Computed values

hybrid DFT (HSE06) predicts that Ti₂GaS in #160 has a density of states within about 0.2 eV of the Fermi level of 0.531 states/eV per atom and a mean Fermi velocity of 3.578 10⁵ m/s.
DFT-PBEsol gives BaTa₂O₆ in #123 a formation energy of -3.07 eV/atom.
DFT (r2SCAN) gives NaTaN₂ in #166 a volume of 11.9 Å³/atom.
DFT (r2SCAN) predicts that In₃Al₂Sb₂As₃ in #160 (ε_[11̄00] = +1%, uniaxial) has a lowest optical phonon at the zone centre (negative if imaginary) of 30.52 cm⁻¹.
HISS gives Nb₂Ru₂CN in #6 a volume of 12.2 Å³/atom.
DFT (r2SCAN) gives Ag₃PSe₄ in #31 a volume of 24.4 Å³/atom.
HSEsol gives W2IrRu in P4/mmm an elastic constant C13 of 272.2 GPa, an elastic constant C33 of 594.9 GPa, an elastic constant C44 of 219.1 GPa, a Poisson's ratio (Hill average) of 0.288, a longitudinal speed of sound in a polycrystal of 5.709 km/s and a transverse speed of sound in a polycrystal of 3.114 km/s.
hybrid DFT (HSE06) gives AlBiTe2 in C2/c a calculated band gap of 0.00 eV.
DFT (r2SCAN) gives Nb₂Co₃Rh₃ in #69 a density of 10.58 g/cm³, a mean distance to the nearest neighbour of 2.646 Å, a lattice constant a of 7.475 Å, a lattice constant b of 7.492 Å, a lattice constant c of 7.525 Å and a mean distance from Rh to its 12 nearest neighbours of 2.651 Å.
SCAN+rVV10 gives Mg₂SO in #65 an energy of mixing from MgS and MgO in the P42/mnm structure of 73.22 meV/atom.
hybrid DFT (HSE06) gives VCr3B2 in Fmm2 (+0.8% uniaxial strain along [001]) a calculated band gap of 0.00 eV.
DFT-PBEsol gives Ca₃SnSe₄ in #123 (at 2 GPa) a volume of 24.8 Å³/atom.
DFT (r2SCAN) gives TiFeNiAl in #216 a lowest optical phonon at the zone centre (negative if imaginary) of 223.3 cm⁻¹.
DFT (r2SCAN) gives Rb₂MgCdF₆ in #225 a lowest optical phonon at the zone centre (negative if imaginary) of 87.66 cm⁻¹, a mean electronic relative permittivity of 2.217, a long-wavelength refractive index (mean over directions) of 1.489 and a birefringence (extraordinary less ordinary index) of 0.000.
HSE06+D3 predicts that GeIBr2 in C2/m (at 2 GPa) has a lowest optical phonon at the zone centre (negative if imaginary) of 20.93 cm⁻¹.
PET-MAD-S 1.6 (machine-learned potential) predicts that Mg₂KGaS₄ in #121 has an elastic constant C44 of 22.09 GPa, a Poisson's ratio (Hill average) of 0.326, a longitudinal speed of sound in a polycrystal of 5.030 km/s, a transverse speed of sound in a polycrystal of 2.558 km/s and an elastic Debye temperature of 298.4 K.
DFT (r2SCAN) gives AgMnInTe₃ in #1 ((100) biaxial strain, ε = -1.5%) a highest zone-centre vibration of the computed cell of 199.3 cm⁻¹, a largest spin moment on one atom of 4.445 μB, an energy relative to the unstrained cell of 2.315 meV/atom and a mean in-plane stress, positive in tension of -0.748 GPa.
PBEsol+D3(BJ) gives CuGaI₄ in #82 (at 1.5 GPa) a volume of 30.2 Å³/atom. Measurements on CuGaI4 (I-4) at ambient pressure find a volume of 35.91 Å³/atom (diffraction).
MACE-MPA-0 (machine-learned potential) gives VRu₂ in #71 a shear modulus (Hill average) of 82.42 GPa, a Young's modulus (Hill average) of 224.0 GPa, a Poisson's ratio (Hill average) of 0.359, a longitudinal speed of sound in a polycrystal of 6.073 km/s, a transverse speed of sound in a polycrystal of 2.848 km/s and an elastic Debye temperature of 398.1 K.
rVV10 predicts that Mg₂Al₂Te₄Se in #164 has a lowest optical phonon at the zone centre (negative if imaginary) of 27.60 cm⁻¹.
r²SCAN+rVV10 predicts that BeAl₂Te₃Se in #1 (remark: doubtful) has a hole mass (harmonic mean over directions) of 0.361 m_e.
PBEsol on HSE06 bands + SOC gives ZnAlAsSe in #160 ((0001) biaxial strain, ε = -1.5%) (remark: doubtful) an electron mobility at 300 K (mean over directions) of 1072 cm²/(V s), an electron mobility at 300 K (in the strained plane, on average) of 994.3 cm²/(V s), an electron mobility at 300 K (normal to the strained plane) of 1227 cm²/(V s), a hole mobility at 300 K (mean over directions) of 171.8 cm²/(V s), a hole mobility at 300 K (in the strained plane, on average) of 229.4 cm²/(V s) and a hole mobility at 300 K (normal to the strained plane) of 56.67 cm²/(V s).
PET-OMAD-S (machine-learned potential) gives Cu₂GaAlO₄ in #164 an elastic constant C44 of 28.56 GPa, a Poisson's ratio (Hill average) of 0.333, a longitudinal speed of sound in a polycrystal of 6.683 km/s, a transverse speed of sound in a polycrystal of 3.348 km/s and an elastic Debye temperature of 512.0 K.
DFT (r2SCAN) predicts that CrMo₂Ir₆Zn₃ in #65 has a formation energy of -0.27 eV/atom.